Calculated properties

When rock-salt YAs in Fm-3m is calculated with r2SCAN meta-GGA (remark: doubtful), the electron-phonon resistivity at 300 K is 34.7 μΩ-cm.

When rocksalt HfN (+1.6% strain along the [110] axis, no transverse cell relaxation) is calculated with DFT (PBEsol), the electron-phonon resistivity at 300 K is 12.1 μΩ-cm. In experiments on unstrained HfN (fcc, Fm-3m), the resistivity is 33 μΩ cm.

We ran DFT (PBEsol) on Mo (+1% [111] uniaxial strain) and found that its electron-phonon resistivity at 300 K is 5.4 μΩ-cm. When unstrained Mo (Im-3m) is measured, the resistivity is 5.2 μΩ cm (bulk).

When rutile-type O2Ru (+1% [110] uniaxial strain) is calculated with DFT (PBEsol), the electron-phonon resistivity at 300 K is 44.4 μΩ-cm. When unstrained O2Ru (P42/mnm) is measured, the resistivity is 50 μΩ cm (approximate value).

When Pd is calculated with DFT (PBEsol), the electron-phonon resistivity at 300 K is 8.3 μΩ-cm. In the lab, Pd (Fm-3m) shows a resistivity of 10.8 μΩ cm (bulk value).

We ran DFT (PBEsol) on CuRu3 in P4/mmm and found that its electron-phonon resistivity at 300 K is 17.9 μΩ-cm.

When AlCTiW in P63mc is calculated with DFT (PBEsol), the electron-phonon resistivity at 300 K is 21.9 μΩ-cm.

We ran DFT (PBEsol) on C3Nb2Ti in P-3m1 and found that its electron-phonon resistivity at 300 K is 18.2 μΩ-cm.

We ran r2SCAN meta-GGA on fluorite-type H2La (ε_biax = +1% in the (001) plane) and found that its electron-phonon resistivity at 300 K is 22.3 μΩ-cm. Experimentally, unstrained H2La (Fm-3m) has a resistivity of 30 μΩ cm (295 K).

We ran DFT (PBEsol) on AsIn2N in R3m (remark: doubtful) and found that its electron-phonon resistivity at 300 K is 69.4 μΩ-cm.

When CNTaTi in P4/mmm is calculated with DFT (PBEsol), the electron-phonon resistivity at 300 K is 17.5 μΩ-cm.

When C15 Zn2Zr is calculated with r2SCAN meta-GGA (remark: doubtful), the electron-phonon resistivity at 300 K is 89.1 μΩ-cm.

We ran r2SCAN meta-GGA on fluorite-type AuIn2 (+0.5% [001] uniaxial strain) and found that its electron-phonon resistivity at 300 K is 7.9 μΩ-cm. In the lab, unstrained AuIn2 (Fm-3m) shows a resistivity of 6.3 μΩ cm (273 K).

We ran r2SCAN meta-GGA on W2Mo in I4/mmm and found that its electron-phonon resistivity at 300 K is 5.5 μΩ-cm.

When CNbTa in P3m1 (with the lattice vectors of TaNbN) is calculated with DFT (PBEsol), the electron-phonon resistivity at 300 K is 23.7 μΩ-cm.

When CHfNTa in P3m1 is calculated with DFT (PBEsol), the electron-phonon resistivity at 300 K is 23.0 μΩ-cm.

When N2NbV in P-6m2 is calculated with DFT (PBEsol) (remark: doubtful), the electron-phonon resistivity at 300 K is 31.0 μΩ-cm.

We ran DFT (PBEsol) on β-LiAl in Fd-3m (-3% uniaxial strain along [111]) and found that its electron-phonon resistivity at 300 K is 26.7 μΩ-cm. When unstrained LiAl (NaTl type, Fd-3m) is measured, the resistivity is 10 μΩ cm (approximate value).

We ran r2SCAN meta-GGA on H2Nb in Fm-3m (with the lattice vectors of VH2) and found that its electron-phonon resistivity at 300 K is 6.6 μΩ-cm.

When NaCl-type AsSn (at a pressure of 1.5 GPa) is calculated with r2SCAN meta-GGA, the electron-phonon resistivity at 300 K is 8.2 μΩ-cm. As measured, AsSn (Fm-3m) at ambient pressure has a resistivity of 50 μΩ cm (298 K).

When Mo3Ta in P4/mmm is calculated with DFT (PBEsol), the electron-phonon resistivity at 300 K is 4.4 μΩ-cm.

We ran r2SCAN meta-GGA on alpha-CTa2 in P-3m1 and found that its electron-phonon resistivity at 300 K is 14.0 μΩ-cm. When CTa2 (P-3m1) is measured, the resistivity is 49 μΩ cm (293 K).

We ran DFT (PBEsol) on rock-salt ZrN in Fm-3m (-1% biaxial strain in the (001) plane) and found that its electron-phonon resistivity at 300 K is 10.5 μΩ-cm. When unstrained ZrN (fcc, Fm-3m) is measured, the resistivity is 21 μΩ cm.

We ran DFT (PBEsol) on B2Ir3La in P6/mmm and found that its electron-phonon resistivity at 300 K is 51.9 μΩ-cm.